Calculated properties

At the LDA level, Ge2SeTe (R3m) (remark: without LO-TO splitting) shows a highest zone-center phonon frequency of 211 cm-1.
According to PBEsol, B3AlP3As (Amm2) has a bulk modulus of 124 GPa.
At the r²SCAN level, Mg4LaY (F-43m) (-3% biaxial strain in the (110) plane) (remark: without LO-TO splitting) shows a highest zone-center phonon frequency of 339 cm-1.
When unstrained TiNiO3 (R-3) is measured, the saturation moment per atom is 0.446 μB (in a saturating field, 1.5 K, pulsed-field magnetisation). At the r2SCAN+rVV10 level, ilmenite TiNiO3 (R-3) (uniaxial strain ε = +3% along [1-100]) (remark: not the ground state) shows a net magnetic moment of 0.40 μB/atom.
According to r²SCAN, B2 GaCo (Pm-3m) has an elastic constant C44 of 124.7 GPa, a Poisson's ratio (Hill average) of 0.319, a longitudinal speed of sound in a polycrystal of 5.795 km/s, a transverse speed of sound in a polycrystal of 2.988 km/s and an elastic Debye temperature of 441.3 K.
At the HSE06 level, AlAgSiSe4 (I-4) (uniaxial strain ε = -2% along [001]) shows a computed smallest direct gap of 3.231 eV.
According to PBEsol, Ag2SnSTe2 (Cmc21) has a formation energy of -0.11 eV/atom.
At the AM05 level, La2TiNbGe2 (P-4m2) (+1% biaxial strain in the (001) plane) shows a density of states within about 0.2 eV of the Fermi level of 1.075 states/eV per atom, an energy relative to the unstrained cell of 1.871 meV/atom and a mean in-plane stress, positive in tension of 1.073 GPa.
According to PBEsol, Sn3Si2C3 (Fmm2) (remark: without LO-TO splitting) has a highest zone-center phonon frequency of 861 cm-1.
According to optB86b-vdW, Al2NiNb (Pmmn) (cell parameters taken from NbNiCu2) has a computed band gap of 0.00 eV.
According to r²SCAN, La2EuO4I (P4/mmm) has an elastic constant C44 of 14.76 GPa, a largest spin moment on one atom of 6.105 μB, a Poisson's ratio (Hill average) of 0.278, a longitudinal speed of sound in a polycrystal of 3.958 km/s, a transverse speed of sound in a polycrystal of 2.196 km/s and an elastic Debye temperature of 267.0 K.
According to PBEsol, ZrGeO4 (I41/amd) (-1% biaxial strain in the (001) plane) has a lowest optical phonon at the zone centre (negative if imaginary) of 81.07 cm⁻¹, a mean lattice thermal conductivity at 300 K of 12.79 W/(m K), a lattice thermal conductivity across the c axis at 300 K of 12.33 W/(m K), a lattice thermal conductivity along the c axis at 300 K of 13.72 W/(m K) and a mean lattice thermal conductivity at 300 K with a single isotope of each element of 12.97 W/(m K).
At the PBEsol level, AuCuPt2 (I4/mmm) shows a density of states within about 0.2 eV of the Fermi level of 0.897 states/eV per atom, a mean Fermi velocity of 3.765 10⁵ m/s, a shear modulus (Hill average) of 45.76 GPa, a Young's modulus (Hill average) of 128.6 GPa, an elastic constant C11 of 261.2 GPa and an elastic constant C12 of 225.9 GPa.
At the PBEsol level, ZnMgTe2 (P-4m2) (+0.5% equibiaxial strain in (100)) shows an energy relative to the unstrained cell of 0.224 meV/atom and a mean in-plane stress, positive in tension of 0.380 GPa.
At the r²SCAN level, Pt3Mo (P4/mmm) shows a bulk modulus of 277 GPa.
At the PBEsol level, 2H-AlAuO2 (P6_3/mmc) shows a volume of 11.1 Å³/atom.